First-principles data

With HSE12s, we obtain for the manganese titanium fluoride MnTiF$_{6}$ (P$\bar{1}$) (-3% biaxial strain in the (010) plane, other dimensions held) (remark: doubtful) a hole mass (harmonic mean over directions) of 1.970 m_e.
Calculations on urea phase IV (CH$_{4}$N$_{2}$O) (at 2 GPa) with PBEsol+D3(BJ) yield a hole mass (harmonic mean over directions) of 3.155 m_e.
With DFT-PBEsol, we obtain for the magnesium cadmium zinc oxide Mg$_{3}$CdZn$_{3}$O$_{7}$ (R3m) (+2.4% biaxial strain in the (0001) plane, other dimensions held) a hole mass (harmonic mean over directions) of 0.588 m_e, an energy relative to the unstrained cell of 11.76 meV/atom and a mean in-plane stress, positive in tension of 6.260 GPa.
Calculations on InGa$_{3}$BP$_{5}$ (R3m) with DFT-r2SCAN yield a hole mass (harmonic mean over directions) of 0.279 m_e.
Calculations on Pb4GeSe3Te2 (R-3m) (on the lattice of Pb4SnSe3Te2) with DFT-r2SCAN (remark: doubtful) yield a hole mass (harmonic mean over directions) of 0.134 m_e.
Calculations on the gold selenide Au$_{2}$Se (Pn$\bar{3}$m) with DFT-r2SCAN yield a hole mass (harmonic mean over directions) of 0.697 m_e, a shear modulus (Hill average) of 2.37 GPa, a Young's modulus (Hill average) of 7.03 GPa, an elastic constant C11 of 66.15 GPa and an elastic constant C12 of 62.28 GPa.
Calculations on C$_{10}$H$_{4}$Br$_{2}$N$_{4}$S$_{4}$ (P2$_{1}$/c) (at 4 GPa) with TASK yield a hole mass (harmonic mean over directions) of 1.105 m_e.
With rSCAN, we obtain for the lithium silver fluoride Li$_{2}$AgF$_{3}$ (P$\bar{3}$m1) (remark: doubtful) a hole mass (harmonic mean over directions) of 3.263 m_e.
Calculations on C$_{5}$FeO$_{5}$ (C2/c) with DFT-r2SCAN (remark: doubtful) yield a hole mass (harmonic mean over directions) of 6.101 m_e.
Calculations on Hg$_{2}$GeSe$_{4}$ (I$\bar{4}$2m) with DFT-PBEsol yield a hole mass (harmonic mean over directions) of 0.160 m_e and a median energy of the optical transitions of 3.378 eV.
Calculations on Sr3V2O8 (R-3m) (+1% biaxial strain in the (10-10) plane) with DFT-r2SCAN (remark: doubtful) yield a hole mass (harmonic mean over directions) of 2.129 m_e.
Calculations on MoSe2 (P-6m2) (at 2 GPa) with r²SCAN+rVV10 yield a hole mass (harmonic mean over directions) of 0.944 m_e. In the lab, MoSe2 (P63/mmc) shows a hole mass of 0.6 m_e (monolayer, 80 K, micro-ARPES).
Calculations on the cadmium mercury zinc selenide Cd$_{3}$HgZn$_{4}$Se$_{8}$ (R3m) (at 4.5 GPa) with DFT-r2SCAN yield a hole mass (harmonic mean over directions) of 0.333 m_e.
With DFT-PBEsol, we obtain for the lanthanum lutetium copper oxide LaLuCu$_{2}$O$_{4}$ (P$\bar{3}$m1) (remark: doubtful) a hole mass (harmonic mean over directions) of 2.462 m_e.
With DFT-r2SCAN, we obtain for BaZn$_{2}$Si$_{2}$O$_{7}$ (Cmcm) (+4.5% shear strain between [100] and [001]) a hole mass (harmonic mean over directions) of 2.614 m_e, a median energy of the optical transitions of 11.94 eV, an energy relative to the unstrained cell of 4.740 meV/atom and a shear stress of 2.415 GPa.
With DFT-r2SCAN, we obtain for HgMg$_{4}$SSe$_{4}$ (R3m) a hole mass (harmonic mean over directions) of 0.377 m_e.
Calculations on Na$_{2}$SeS (P6$_{3}$mc) (-0.8% biaxial strain in the (10-10) plane) with vdW-DF2 (remark: doubtful) yield a hole mass (harmonic mean over directions) of 0.780 m_e.
With r²SCAN+D3(BJ), we obtain for C$_{9}$H$_{5}$N (P$\bar{1}$) (+1.5% biaxial strain in the (001) plane, other dimensions held) (remark: doubtful: a control may not isolate what it is meant to, or may not be quite as described) a hole mass (harmonic mean over directions) of 3.206 m_e, an energy relative to the unstrained cell of 0.307 meV/atom and a mean in-plane stress, positive in tension of 0.291 GPa.
Calculations on C$_{18}$H$_{19}$F$_{2}$FeN$_{6}$O$_{3}$S$_{2}$ (Cc) with rVV10 (remark: doubtful) yield a hole mass (harmonic mean over directions) of 7.481 m_e.
With DFT-HSE06, we obtain for cubic perovskite TlNiF3 (Pm-3m) a hole mass (harmonic mean over directions) of 1.602 m_e and a largest spin moment on one atom of 1.800 μB.
Calculations on Ne (Im$\bar{3}$m) with HSEsol (remark: doubtful) yield a hole mass (harmonic mean over directions) of 6.026 m_e.
With GLLB-SC, we obtain for GeH3Cl (Cmc21) (at 3 GPa) (remark: doubtful) a hole mass (harmonic mean over directions) of 1.205 m_e.
Calculations on YCdAsO (P4/nmm) (on the lattice of YZnAsO) with DFT-r2SCAN (remark: doubtful) yield a hole mass (harmonic mean over directions) of 0.341 m_e.
Calculations on ScHI$_{2}$ (R3m) with r²SCAN+D3(BJ) yield a hole mass (harmonic mean over directions) of 1.190 m_e.